1. GeSi5 (C2/m), -1% strain applied along the [010] axis: optB88-vdW calculated bandgap 0.5 eV
2. scheelite WCaO4: HSE06@PBE calculated direct band gap 5.838 eV
3. layered MnLi2O3, +3% biaxial (001) strain at constant perpendicular cell length: vdW-DF hole eff. mass (directional harmonic avg.) 2.736 m_0, maximum spin magnetic moment on a single atom 2.633 Bohr magnetons; vs observed: unstrained MnLi2O3 (monoclinic layered honeycomb, C2/m): ordered moment 2.29 μB (single crystal, for Mn, 10 K, single-crystal neutron diffraction)
4. Co7Zr4Ge6 (Im-3m): r2SCAN meta-GGA heat of formation -0.5 eV/atom
5. Al3InN4 (P3m1), 8 GPa: r2SCAN+D3(BJ)-ATM (remark: without LO-TO splitting) top zone-centre optical mode 877 cm^-1
6. SnTiS4 (Imma), +0.5% strain applied along the [010] axis: DFT (PBE) longest Ti bond length in the first coordination shell 2.493 Å, mean transverse normal strain -0.129 %
7. AlScN2 (I41/amd): TPSS (remark: doubtful: it includes the strain energy of another functional's geometry) energy relative to the P-3m1 phase 41.54 meV atom⁻¹
8. CoBaP (P213): DFT (PBE) maximum spin magnetic moment on a single atom 0.000 Bohr magnetons
9. Ag6Mo (Fm-3m): DFT (PBEsol) mean atomic volume 19 Å^3/atom
10. SnMgO3 (P4mm): PBE+D3(BJ) (remark: doubtful) hole eff. mass (directional harmonic avg.) 2.476 m_0
11. CuSrH3 (Pm-3m): DFT (PBEsol) mean atomic volume 10 Å^3/atom
12. GaInHgTe4 (I-4): PET-OMAD-S (machine-learned potential) frequency of the lowest Γ-point optical mode (negative values denote imaginary frequencies) 39.43 cm^-1